Computed values

Calculations on Ge2Si (space group I4/mmm, tetragonal) with PBEsol (remark: doubtful: it includes the strain energy of another functional's geometry) yield an enthalpy of formation of 0.35 eV atom⁻¹. Calculations on ordered Sn0.125Ge0.875 (space group Amm2, orthorhombic) (+2% uniaxial strain parallel to [100]) with PBEsol yield an a-axis lattice constant of 4.181 Å, a lattice parameter b of 8.184 Å, a lattice parameter c of 11.52 Å, a density of 5.285 g cm⁻³, an average nearest-neighbor distance of 2.488 Å and a shortest Sn–neighbor distance in the first coordination shell of 2.586 Å. With PBEsol, we obtain for Cd4MnSe5 (space group R3m) (at 1 GPa) a change in cell volume of -1.790 %. Calculations on ordered CoGa0.5Al0.5 (space group P4/mmm, tetragonal) (biaxially strained by -1% in the (110) plane) with PET-MAD-S 1.6 (machine-learned potential) yield an average volume per atom of 11.2 Å³/atom. With PBEsol, we obtain for Ni2CoSi6 (space group Immm, orthorhombic) (biaxially strained by +1.5% in the (001) plane) a density of states at the Fermi level of 0.154 states/eV per atom, a strain energy of 5.458 meV per atom and a mean in-plane stress (negative in compression) of 4.515 GPa. Calculations on Au2BaO4 (space group I4_1/a, tetragonal) with PBEsol (remark: doubtful) yield a hole conductivity effective mass (directional harmonic mean) of 2.253 mₑ. Calculations on CoAgLaGe2 (space group I-4m2, tetragonal) with RPBE yield a net spin moment of 0.27 μB/atom. Calculations on ordered MnZr0.5Ti0.5O3 (space group R3, rhombohedral) (+1.5% uniaxial strain parallel to [1-100]) with PBEsol yield a lattice parameter c of 14.09 Å, a density of 5.094 g cm⁻³, an average nearest-neighbor distance of 1.983 Å, a shortest Mn–neighbor distance in the first coordination shell of 2.042 Å, a distance from manganese to the furthest atom in its first coordination sphere of 2.332 Å and an average lateral strain of -0.540 %. Calculations on Hf2Ti3N5 (space group I4/mmm) (+2.25% uniaxial strain along [100], other dimensions held) with PBEsol yield a near-Fermi-level density of states (DOS, window half-width ≈ 0.2 eV) of 0.382 states/eV per atom, a strain energy of 8.041 meV per atom and a uniaxial stress σ (positive in tension) of 11.15 GPa. With PBEsol, we obtain for Mg3Sc (space group Pm-3m, cubic) a near-Fermi-level density of states (DOS, window half-width ≈ 0.2 eV) of 0.905 states/eV per atom, a ⟨v_F⟩ of 4.291 10⁵ m/s, a Hill shear modulus of 16.93 GPa, an aggregate Young's modulus Y (VRH) of 45.17 GPa, an elastic constant C11 of 48.66 GPa and an elastic constant C12 of 43.56 GPa. Calculations on InSc5N6 (space group P2/m, monoclinic) with r²SCAN yield a computed direct gap E_g,dir of 0.918 eV. Calculations on ordered AlP0.25As0.75 (space group Pmm2, orthorhombic) (biaxially strained by -2.4% in the (001) plane) with r2SCANh yield a computed direct gap E_g,dir of 2.289 eV. Calculations on Sr2ZrTiO6 (space group Fm-3m) with TPSS yield an enthalpy of formation of -3.28 eV atom⁻¹. In the lab, HoBi (Fm-3m) shows an ordered moment of 10.3 μB (for Ho, give or take 0.6, at a low temperature, by neutron diffraction, on a single crystal). Calculations on NaCl-type holmium bismuthide with LDA (remark: not the ground state) yield a near-Fermi-level density of states (DOS, window half-width ≈ 0.2 eV) of 7.162 states/eV per atom, a ⟨v_F⟩ of 0.276 10⁵ m/s, a spin polarization P close to the Fermi level of -97.86 % and a highest spin magnetic moment among all atomic sites of 3.836 μB. Calculations on TiLi8O6 (space group P6_3cm, hexagonal) with LDA yield a Hill shear modulus of 53.65 GPa, an aggregate Young's modulus Y (VRH) of 133.1 GPa, an elastic constant C11 of 150.6 GPa, an elastic constant C12 of 57.77 GPa and an elastic constant C13 of 51.35 GPa. Calculations on InBAl4N6 (space group Cm, monoclinic) with PBE (remark: doubtful: it includes the strain energy of another functional's geometry) yield an enthalpy of formation of -0.93 eV atom⁻¹. With PBEsol, we obtain for HgSr2B2O6 (space group R-3m, rhombohedral) an average electron effective mass of 0.38 mₑ. With r²SCAN, we obtain for TaHfSi2O8 (space group C2/m, monoclinic) (biaxially strained by -2.25% in the (100) plane) a computed energy gap of 0.00 eV. With PBEsol, we obtain for TiSi2N4 (space group R3m) a hole conductivity effective mass (directional harmonic mean) of 0.996 mₑ. Calculations on Ba2OS (space group R-3m, rhombohedral) (biaxially strained by -1% in the (0001) plane) with PBEsol yield a total (electronic + ionic) dielectric constant of 34.5. Calculations on HgZnS2 (space group R-3m) with LDA yield an average volume per atom of 17.6 Å³/atom. With PBE, we obtain for WMoO5 (space group I4mm, tetragonal) (at 5 gigapascals) a computed energy gap of 0.00 eV. In the lab, unstrained W0.5Mo0.5S2 (alloy, 2H, P63/mmc) shows a smallest direct gap of 1.94 eV (80 K, reflectance spectroscopy). With GW (G₀W₀@PBE), we obtain for ordered W0.5Mo0.5S2 (space group Pm, monoclinic) (biaxially strained by +0.5% in the (001) plane) a computed direct gap E_g,dir of 2.057 eV. With PBEsol, we obtain for ordered CoSi0.5Ge0.5 (space group P4/mmm, tetragonal) (+2% uniaxial strain parallel to [110]) a near-Fermi-level density of states (DOS, window half-width ≈ 0.2 eV) of 0.779 states/eV per atom, a ⟨v_F⟩ of 3.048 10⁵ m/s, a spin polarization P close to the Fermi level of -45.83 % and a highest spin magnetic moment among all atomic sites of 0.570 μB. Calculations on CoMo2 (space group Fm-3m, cubic) with r²SCAN yield a near-Fermi-level density of states (DOS, window half-width ≈ 0.2 eV) of 1.225 states/eV per atom. Calculations on Zn6SSe3Te2 (space group P3m1) with PET-OMat-S (machine-learned potential) yield an elastic constant C44 of 21.42 GPa. Calculations on Ni4InGaSn2 (space group Pmmm) (on the lattice of Ni4InGaAl2) with r²SCAN yield a computed energy gap of 0.00 eV. With PBEsol, we obtain for Li2RhAl (space group F-43m) (+2.4% uniaxial strain along [110]) a computed energy gap of 0.00 eV. Calculations on Fe7Co (space group Im-3m) (+1% biaxial strain in the (001) plane) with PBEsol yield an average volume per atom of 11.0 Å³/atom. Calculations on Zn2CuAs2O8 (space group P-1, triclinic) with PBEsol yield a highest spin magnetic moment among all atomic sites of 0.596 μB. With LDA, we obtain for WZrC2 (space group P4/mmm, tetragonal) an average volume per atom of 11.1 Å³/atom. With LDA, we obtain for Sc2YN3 (space group P-3m1, trigonal) (biaxially strained by -2% in the (10-10) plane) a near-Fermi-level density of states (DOS, window half-width ≈ 0.2 eV) of 0.036 states/eV per atom.